DFT results

crystal	symmetry	system	method	result	experiment
Tl2PtI6	No. 128	compare: mixture	DFT-LDA	volume in LDA 32.83 Å³ per atom; formation energy in LDA -0.353 eV per atom	-
Sc3B5C	P-62m	compare: elements	DFT-LDA	volume in LDA 9.20 Å³ per atom; formation energy in LDA -0.901 eV per atom	-
PtBe2	Fddd	compare: mixture	DFT-LDA	volume in LDA 10.02 Å³ per atom; formation energy in LDA -0.655 eV per atom	-
CoNi3N	No. 221	compare: elements	DFT-LDA	volume in LDA 9.69 Å³ per atom; formation energy in LDA 0.061 eV per atom; largest moment on an atom in LDA 1.85 μB	-
Be2PdS3	No. 131	compare: mixture	DFT-LDA	volume in LDA 15.11 Å³ per atom; formation energy in LDA -0.891 eV per atom	-
RbLuHfO4	Pmc21	compare: mixture	DFT-LDA	volume in LDA 13.64 Å³ per atom; formation energy in LDA -3.393 eV per atom	-
pyrochlore Y2Ti2O7	No. 227	compare: structure	DFT-LDA	volume in LDA 11.23 Å³ per atom; formation energy in LDA -3.716 eV per atom	volume = 11.70 Å³/atom (293 K, diffraction), formation enthalpy = -3874 kJ/mol, or -3.65 eV/atom (298 K)
OsO2	No. 87	compare: structure	DFT-LDA	volume in LDA 11.07 Å³ per atom; formation energy in LDA -1.145 eV per atom	OsO2 (P42/mnm): volume = 10.75 Å³/atom (diffraction), formation enthalpy = -294.55 kJ/mol (298 K)
Zn2BeCrN4	No. 82	compare: mixture	DFT-LDA	volume in LDA 9.70 Å³ per atom; formation energy in LDA -0.590 eV per atom	-
PbWO4	No. 141	compare: structure	DFT-LDA	volume in LDA 16.53 Å³ per atom; formation energy in LDA -2.083 eV per atom	PbWO4 (I41/a): volume = 14.91 Å³/atom (diffraction); PbWO4 (tetragonal, I41/a): formation enthalpy = -1121 kJ/mol
Rb2PoBr6	No. 225	compare: elements	DFT-LDA	volume in LDA 32.50 Å³ per atom; formation energy in LDA -1.094 eV per atom	-
Mg3B4O9	No. 15	compare: mixture	DFT-LDA	volume in LDA 9.37 Å³ per atom; formation energy in LDA -2.849 eV per atom	-
Sc2AlSi2	P4/mbm	compare: elements	DFT-LDA	volume in LDA 16.53 Å³ per atom; formation energy in LDA -0.794 eV per atom	-
YPt2Si2	No. 129	compare: elements	DFT-LDA	volume in LDA 16.55 Å³ per atom; formation energy in LDA -1.171 eV per atom	-
Ti6Nb7Mo3Cu2	No. 99	compare: mixture	DFT-LDA	volume in LDA 15.55 Å³ per atom; formation energy in LDA -0.056 eV per atom	-
K2NiF4-type Ba2PbO4	-	compare: elements	DFT-LDA	volume in LDA 16.93 Å³ per atom; formation energy in LDA -2.308 eV per atom	volume = 17.53 Å³/atom (diffraction)
Yb3Ga4Al5	P4/mmm	compare: mixture	DFT-LDA	volume in LDA 17.39 Å³ per atom; formation energy in LDA -0.466 eV per atom	-
BeAl2C2	Pnma	compare: mixture	DFT-LDA	volume in LDA 9.76 Å³ per atom; formation energy in LDA -0.155 eV per atom	-
CrBO3	No. 62	compare: structure	DFT-LDA	volume in LDA 8.50 Å³ per atom; formation energy in LDA -2.367 eV per atom; largest moment on an atom in LDA 2.23 μB	CrBO3 (R-3c): volume = 8.59 Å³/atom (diffraction)
Y2Pt3Si	No. 2	compare: mixture	DFT-LDA	volume in LDA 18.29 Å³ per atom; formation energy in LDA -1.214 eV per atom	-
Cs3SrBr5	No. 15	compare: mixture	DFT-LDA	volume in LDA 38.49 Å³ per atom; formation energy in LDA -1.939 eV per atom	-
PbLuO2F	No. 62	compare: mixture	DFT-LDA	volume in LDA 15.01 Å³ per atom; formation energy in LDA -2.959 eV per atom	-
hexagonal TaB2	-	compare: mixture	DFT-LDA	volume in LDA 8.85 Å³ per atom; formation energy in LDA -0.719 eV per atom	volume = 8.81 Å³/atom (diffraction), formation enthalpy = -209.2 kJ/mol (298 K)
CaS·2H2O	No. 99	compare: mixture	DFT-LDA	volume in LDA 9.68 Å³ per atom; formation energy in LDA -1.488 eV per atom	-
LiAlC	No. 62	compare: mixture	DFT-LDA	volume in LDA 9.65 Å³ per atom; formation energy in LDA -0.213 eV per atom	-
Li4In	R-3m	compare: mixture	DFT-LDA	volume in LDA 16.82 Å³ per atom; formation energy in LDA -0.262 eV per atom	-
U2ONS2	No. 115	compare: mixture	DFT-LDA	volume in LDA 14.94 Å³ per atom; formation energy in LDA -2.082 eV per atom; largest moment on an atom in LDA 1.14 μB	-
CsOH·2H2O	No. 99	compare: structure	DFT-LDA	volume in LDA 10.05 Å³ per atom; formation energy in LDA -1.429 eV per atom	CsH5O3 (Pca21): volume = 11.31 Å³/atom (diffraction)
LaPtSb	No. 186	compare: elements	DFT-LDA	volume in LDA 23.92 Å³ per atom; formation energy in LDA -1.180 eV per atom	-
CsCo2As2	I4/mmm	compare: mixture	DFT-LDA	volume in LDA 19.91 Å³ per atom; formation energy in LDA -0.490 eV per atom	-
LiPt	No. 187	compare: elements	DFT-LDA	volume in LDA 13.05 Å³ per atom; formation energy in LDA -0.619 eV per atom	volume = 13.62 Å³/atom (diffraction)
NaCl-type SnS	-	compare: structure	DFT-LDA	volume in LDA 23.05 Å³ per atom; formation energy in LDA -0.462 eV per atom	volume = 24.39 Å³/atom (diffraction); SnS (Pnma): formation enthalpy = -100 kJ/mol (298 K)